rhodium monotelluride (RhTe) [No. 164] by r2SCAN+D4 -> formation enthalpy -0.23 eV atom⁻¹
SbI3Cl8 [No. 2] by r2SCAN+rVV10 -> formation enthalpy -0.60 eV atom⁻¹
U2AsP [P63/mmc] by r²SCAN -> formation enthalpy -1.14 eV atom⁻¹
CsRh5ZnP2 [P4/mmm] by r²SCAN -> mean atomic volume 18.8 Å³ per atom
LiCaGaN2 [No. 14] by r2SCAN+rVV10 -> formation enthalpy -0.92 eV atom⁻¹
CaYRu4 [No. 186] by GGA-PBE -> formation enthalpy -0.12 eV atom⁻¹
Au2In2Bi [P-3m1], no spin by r²SCAN -> mass per unit volume 11.03 g/cc, crystal binding energy relative to isolated atoms 2.94 eV atom⁻¹, electronic DOS g(EF) 0.40 per eV per atom
lithium zinc nitride (LiZnN) [No. 216] by GGA-PBE -> mean atomic volume 9.9 Å³ per atom; vs experimental value: volume = 9.67 Å³/atom (diffraction)
Ca2NiIrO6 [No. 14] by r2SCAN+U -> net magnetic moment μ 0.00 Bohr magnetons per atom
LaBO3 [Pnma] by GGA-PBE -> mass per unit volume 5.03 g/cc, ΔE vs. competing phases 58 meV per atom, crystal binding energy relative to isolated atoms 7.00 eV atom⁻¹; vs experimental value: LaBO3 (high-temperature monoclinic, P21/m): density = 5.12 g/cm³ (X-ray density)
K3Ag3As2 [No. 166] by HSE -> net magnetic moment μ 0.00 Bohr magnetons per atom
NaCoF3 [No. 62] by r2SCAN+U fit to orders, Monte Carlo -> T_N from exchange constants fitted to spin-configuration energies 82 K; vs experimental value: Néel temperature = 78 K (approximate, vibrating sample magnetometer)
Li5NCl2 [Immm] by DD-r2SCANH -> Eg^dir − Eg (DD-r2SCANH) 0.24 eV
Zn2Ru5Se10S2 [No. 29] by r²SCAN -> compression modulus 128 GPa
FeU2N2 [I4/mmm] by r²SCAN -> formation enthalpy -1.13 eV atom⁻¹
Ba8Ta3V3O23 [No. 160] by r²SCAN -> mass per unit volume 6.59 g/cc, ΔE vs. competing phases 17 meV per atom, crystal binding energy relative to isolated atoms 6.42 eV atom⁻¹
KPt2S3 [No. 166] by HSEsol -> net magnetic moment μ 0.00 Bohr magnetons per atom
Mn2Pt2Al [No. 139] by r²SCAN -> largest atomic magnetic moment 3.89 Bohr magnetons, μ_0M_s 0.00 T, unsigned degree of spin polarisation at EF 0.0 %, energy gain of the FM state over the most stable alternative spin configuration -329 meV per magnetic atom
Na2BaP4O12 [No. 125] by r²SCAN -> mean atomic volume 13.6 Å³ per atom
potassium hexafluoroosmate(V) (KOsF6) [No. 148] by GGA-PBE -> largest atomic magnetic moment 1.38 Bohr magnetons, μ_0M_s 0.00 T, energy gain of the FM state over the most stable alternative spin configuration -3 meV per magnetic atom
sodium silicide (NaSi) [No. 218] by r²SCAN -> ε(0) 13.2
Co8Te [I4/mmm] by r²SCAN -> mean atomic volume 11.9 Å³ per atom
CsCdAs [No. 129] by HSE -> calculated smallest direct band-gap energy Eg,dir 0.89 eV
Fe7Pd [No. 229] by r²SCAN -> net magnetic moment μ 2.48 Bohr magnetons per atom
UPS [No. 129] by r2SCAN+rVV10 -> G-modulus 62 GPa, tensile modulus 154 GPa
SrZnPH [No. 129] by GGA-PBE -> mass per unit volume 4.25 g/cc, ΔE vs. competing phases -13 meV per atom, crystal binding energy relative to isolated atoms 2.78 eV atom⁻¹
Li2TiN2 [No. 51] by r²SCAN -> mass per unit volume 2.81 g/cc, crystal binding energy relative to isolated atoms 4.73 eV atom⁻¹
magnesium pyrovanadate (Mg2V2O7) [No. 12] by r²SCAN -> formation enthalpy -2.77 eV atom⁻¹; vs experimental value: Mg2V2O7 (P-1): formation enthalpy = -2835 kJ/mol (298 K, Kubaschewski's thermochemical tables)
TlSi2BTe6 [No. 1] by HSE -> calculated smallest direct band-gap energy Eg,dir 2.10 eV
Li6Ni13Si6O32 [No. 2] by r2SCAN+U -> mean atomic volume 9.0 Å³ per atom
NiBeB [No. 63] by GGA-PBE -> compression modulus 193 GPa
Th2Co9Ni8 [R-3m] by r²SCAN -> mean atomic volume 12.7 Å³ per atom